DFT results

Task: estimate the PBE+D3(BJ) result for In4TeSeS2 [P3m1] (+1.5% (0001) biaxial strain, out-of-plane dimension fixed).
Answer: energy relative to the unstrained cell 3.181 meV/atom and mean in-plane stress, positive in tension 1.135 GPa

Task: estimate the DFT-PBE result for BaSrZr2O6 [P4/mmm] (remark: doubtful).
Answer: hole mass (harmonic mean over directions) 1.244 m_e

Task: estimate the SevenNet-0 (machine-learned potential) result for ScBi2RuO6 [R3] (remark: without LO-TO splitting).
Answer: top optical phonon 586 cm⁻¹

Task: estimate the DFT-PBE result for HfSnS4 [Cmmm] (at 1 GPa).
Answer: longest distance from Sn to its first shell of neighbours 2.666 Å and change in volume -1.353 %

Q: What does PBE+U give for Li3Ni3TeO8 [R-3m]?
A: The net moment is 0.3 μB per atom.

Q: What does MACE-MPA-0 (machine-learned potential) give for TaW5Mo2 [Pm] (under biaxial strain of +1% in the (010) plane)?
A: The energy relative to the unstrained cell is 5.067 meV/atom and the mean in-plane stress, positive in tension is 4.895 GPa.

Q: What does DFT-PBE give for HfTiGe2O8 [Immm]?
A: The hole mass (harmonic mean over directions) is 1.853 m_e.

Task: estimate the DFT-PBEsol result for Na2BaNCl [P4/mmm].
Answer: volume 24 Å³ per atom

Q: What does DFT (LDA) give for PbSnSeTe [R3m] (under biaxial strain of -1.2% in the (0001) plane)?
A: The lowest optical phonon at the zone centre (negative if imaginary) is 44.17 cm⁻¹.

Task: estimate the DFT (r2SCAN) result for a sheet of VReS4.
Answer: mean distance to the nearest neighbour 2.346 Å, height between the outermost atoms 3.036 Å, lattice constant a 3.123 Å, lattice constant b 5.430 Å and mean distance from the V site to its 6 nearest neighbours 2.344 Å

Q: What does HSE06@PBE give for GeBiSb3S7 [P3m1]?
A: The computed smallest direct gap is 0.858 eV.

Task: estimate the DFT (LDA) result for wurtzite BP.
Answer: volume 11 Å³ per atom
In experiments on BP (F-43m), the volume is 11.68 Å³/atom (diffraction).

Q: What does rVV10 give for beta-Sn?
A: The density of states within about 0.4 eV of the Fermi level is 0.537 states/eV per atom.

Q: What does DFT-PBEsol give for Mn2NF [R-3m] (in the unit cell of Fe2NF)?
A: The mean distance to the nearest neighbour is 1.879 Å and the mean distance from the Mn site to its 4 nearest neighbours is 1.907 Å.

Task: estimate the DFT-PBEsol result for Na2FBr [R-3m].
Answer: lowest optical phonon at the zone centre (negative if imaginary) 95.06 cm⁻¹ and mean electronic relative permittivity 2.586

Task: estimate the DFT-PBE result for RbLiPb2Cl6 [P4/mmm].
Answer: volume 36 Å³ per atom

Task: estimate the LAK result for Ba2CeMoO6 [P4/mmm] (remark: doubtful: it includes the strain energy of another functional's geometry).
Answer: energy of formation -3.0 eV per atom

Task: estimate the DFT-PBE result for HfSiC2 [P63mc].
Answer: elastic constant C13 92.36 GPa, elastic constant C33 357.9 GPa, elastic constant C44 9.38 GPa and Poisson's ratio (Hill average) 0.397

Task: estimate the DFT-PBEsol result for AlSb [P4/mmm] (remark: doubtful).
Answer: density of states within about 0.2 eV of the Fermi level 0.489 states/eV per atom and mean Fermi velocity 9.347 10⁵ m/s

Task: estimate the DFT-PBEsol result for Sn3Ge3N8 [Pm] (+2.25% biaxial strain in the (001) plane).
Answer: volume 15 Å³ per atom

Task: estimate the DFT-PBEsol result for a 2D sheet of GeSb2SeTe3 (remark: doubtful).
Answer: ionization potential 4.7 eV

Task: estimate the DFT-PBE result for ordered CaSe0.5Te0.5 [R-3m] (-3% (10-10) biaxial strain, out-of-plane dimension fixed).
Answer: mean distance to the nearest neighbour 2.980 Å, shortest distance from Ca to its first shell of neighbours 2.945 Å and longest distance from Ca to its first shell of neighbours 3.122 Å

Task: estimate the DFT-PBE result for In5TlBi6 [P-4m2] (remark: doubtful).
Answer: density of states within about 0.4 eV of the Fermi level 0.326 states/eV per atom

Task: estimate the MACE-MPA-0 (machine-learned potential) result for ordered Ge1.5Si1.5N4 [R3] (+0.75% [0001] uniaxial strain).
Answer: volume 11 Å³ per atom